{"formula": "AgZnGaS3", "sg": "Cm", "xc": "HSE06 hybrid DFT", "computed least direct gap [eV]": 1.98, "computed band gap with spin-orbit coupling [eV]": 1.93}
{"formula": "K4Al3Si3O12Cl", "sg": "P-43n", "xc": "HSE06 hybrid DFT", "computed band gap [eV]": 6.3}
{"formula": "alpha-Ta2C", "sg": "P-3m1", "xc": "r2SCAN meta-GGA", "net magnetic moment [μB/atom]": 0.0}
{"formula": "BaAl2O(BO3)2", "sg": "R32", "xc": "AFQMC on cohesion (with the RPA's size correction)", "cohesive energy by AFQMC [eV per atom]": 6.46, "share of the cohesive energy that comes from correlation [%]": 26.6}
{"formula": "B2O3-II", "xc": "HSE06 hybrid DFT", "computed least direct gap [eV]": 10.89}
{"formula": "Mn5Ga3", "sg": "P4/mmm", "xc": "r2SCAN meta-GGA", "volume [Å³/atom]": 14}
{"formula": "MnB2", "sg": "P6/mmm", "measured": "volume = 7.92 Å³/atom (diffraction)", "xc": "GGA-PBEsol", "volume [Å³/atom]": 7}
{"formula": "CuInGeSe4", "sg": "I-4", "xc": "r²SCAN+rVV10", "shear modulus [GPa]": 20, "Young's modulus [GPa]": 52}
{"formula": "(11-1)-oriented ScO2 surface", "sg": "C2/m", "xc": "r²SCAN+rVV10", "ionization energy [eV]": 5.8}
{"formula": "Sc4Te5Se", "sg": "C2/m", "xc": "HSE06 hybrid DFT", "computed least direct gap [eV]": 1.20}
{"formula": "B2 TiRu", "sg": "Pm-3m", "measured": "formation enthalpy = -154 kJ/mol, or -0.7981 eV/atom (calorimetry)", "xc": "r2SCAN meta-GGA", "formation energy [eV/atom]": -0.8}
{"formula": "SnSiTe3", "sg": "P-31m", "xc": "r2SCAN meta-GGA", "volume [Å³/atom]": 33}
{"formula": "Au2SnSeS2", "sg": "Cmc21", "xc": "r²SCAN+rVV10", "bulk modulus [GPa]": 24}
{"formula": "LaRhPt3B", "sg": "P6/mmm", "xc": "r2SCAN meta-GGA", "remark": "the magnetic order is undecided", "net magnetic moment [μB/atom]": 0.0}
{"formula": "Cs2Pd3", "sg": "R-3m", "xc": "r2SCAN meta-GGA", "formation energy [eV/atom]": 0.1}
{"formula": "DyFe5Al7", "sg": "Imm2", "xc": "r2SCAN meta-GGA", "formation energy [eV/atom]": -0.4}
{"formula": "(11-20)-oriented Mg2In surface", "sg": "P-62m", "xc": "r2SCAN meta-GGA", "surface energy [J/m2]": 0.7}
{"formula": "LiCuO", "sg": "I4/mmm", "xc": "HSE06 hybrid DFT", "computed least direct gap [eV]": 3.00}
{"formula": "La2SnSe", "sg": "R-3m", "xc": "r²SCAN+rVV10", "volume [Å³/atom]": 32}
{"formula": "Sc6MnAs2", "sg": "P-62m", "xc": "r2SCAN meta-GGA", "formation energy [eV/atom]": -0.8}
{"formula": "V2WO6", "sg": "P42/mnm", "measured": "density = 6.64 g/cm³ (trirutile, powder, X-ray density)", "xc": "r2SCAN meta-GGA", "density [g/cm³]": 6.69, "energy above competing phases [meV/atom]": -20, "cohesive energy [eV/atom]": 6.36}
{"formula": "LaRuSn2", "sg": "Cmcm", "xc": "r2SCAN meta-GGA", "net magnetic moment [μB/atom]": 0.0}
{"formula": "C15 YFe2", "xc": "r2SCAN meta-GGA", "volume [Å³/atom]": 17}
{"formula": "BaNi12B6", "sg": "R-3m", "xc": "r2SCAN meta-GGA", "computed band gap [eV]": 0.0}
{"formula": "La3GeI3", "sg": "I4132", "xc": "r²SCAN+rVV10", "computed band gap [eV]": 0.0}
{"formula": "(110)-oriented D022 TaAl3 surface", "sg": "I4/mmm", "xc": "r2SCAN meta-GGA", "surface energy [J/m2]": 2.0}
{"formula": "AgAlTe2", "sg": "I-42d", "measured": "band gap = 2.2 eV (chalcopyrite)", "xc": "HSE06 hybrid DFT", "computed band gap [eV]": 2.1}
{"formula": "BaMo3O10", "sg": "P21/c", "xc": "r2SCAN meta-GGA", "bulk modulus [GPa]": 51}
{"formula": "Mg2PdAg", "sg": "P4/mmm", "xc": "r2SCAN meta-GGA", "density [g/cm³]": 6.46, "energy above competing phases [meV/atom]": 0, "cohesive energy [eV/atom]": 3.06, "states at Fermi level [per eV per atom]": 0.32}
{"formula": "(0001)-oriented Sc3Co8Sn surface", "sg": "P3m1", "xc": "r2SCAN meta-GGA", "surface energy [J/m2]": 1.7}
{"formula": "YHfF7", "sg": "P21", "xc": "r2SCAN meta-GGA", "volume [Å³/atom]": 15}
{"formula": "chalcopyrite CdSiAs2", "sg": "I-42d", "xc": "AFQMC on cohesion (with the RPA's size correction)", "cohesive energy by AFQMC [eV per atom]": 3.12, "share of the cohesive energy that comes from correlation [%]": 53}